[PBE] ordered Si₀.₅Ge₀.₅ (Imm2): volume = 22.0 Å³/atom
[LDA] MnTiO₄ (Cmmm) (remark: not the ground state): density = 4.859 g/cm³, mean distance to the nearest neighbour = 1.878 Å, lattice constant a = 6.275 Å, lattice constant b = 6.327 Å, lattice constant c = 2.872 Å, mean distance from the Ti site to its 6 nearest neighbours = 1.931 Å
[PBEsol] ordered GeHf₀.₅Ti₀.₅O₃ (Pmm2) (remark: doubtful: it includes the strain energy of another functional's geometry): energy of formation = -2.26 eV/atom
[PBE] Ba₂Ti₂Co₂As₄O (I4/mmm), +1.2% biaxial strain in the (001) plane: lattice constant a = 4.087 Å, lattice constant c = 26.71 Å, density = 5.985 g/cm³, mean distance to the nearest neighbour = 2.524 Å, shortest distance from Ti to its first shell of neighbours = 2.043 Å, longest distance from Ti to its first shell of neighbours = 2.043 Å
[r2SCAN+rVV10] MnZnS2 (Cm), +1% biaxial strain in the (001) plane: net moment = 0.00 μB/atom
[PBE] Sc3In2Al3N8 (Cm), +0.75% biaxial strain in the (010) plane (remark: doubtful): mean electron mass = 1.56 m_e
[PBEsol] Ga2AlAsSb2 (P3m1): elastic constant C33 = 114.9 GPa, elastic constant C44 = 29.56 GPa
[PBE] ScIn₃O₆ (P3̄m1), -1.6% uniaxial strain along [11-20]: energy relative to the unstrained cell = 1.373 meV/atom, uniaxial stress, positive in tension = -1.929 GPa
[GFN1-xTB (tight binding)] ordered Ga₀.₇₅Al₀.₂₅N (P3m1) (remark: without LO-TO splitting): top optical phonon = 521 cm-1
[PBE] Ba2LaRuO6 (R-3), at 5 GPa: net moment = 0.30 μB/atom
[PET-OMAD-S (machine-learned potential)] AgInCuSn (Pm): lowest optical phonon at the zone centre (negative if imaginary) = 43.74 cm⁻¹
[HSE06@PBE] ordered Cd₀.₅Mg₀.₅S (R3m), +1.5% biaxial strain in the (0001) plane: calculated smallest direct gap = 2.725 eV
[PBEsol] ordered AlP₀.₅As₀.₅ (Cm), at 6 GPa: calculated smallest direct gap = 1.494 eV
[MACE-MPA-0 (machine-learned potential)] Nb₅Ti₃N₈ (P2/m), -2% uniaxial strain along [010]: volume = 10.3 Å³/atom
[HSE06@PBE] LaYS3 (P3m1): calculated band gap = 3.15 eV; vs lab value: LaYS3 (P21/m): band gap = 2.0 eV (at an unstated temperature)
[HSEsol] MoPtS4 (P2/m): calculated band gap = 0.00 eV